silver nickel iron fluoride AgNiFeF₆ (P4₂/mmc) by r2SCAN+U => V/N 13.3 Å3/atom
B1 NdTe by DFT-PBE => V/N 32.2 Å3/atom; vs experiment: volume 31.26 Å³/atom (diffraction)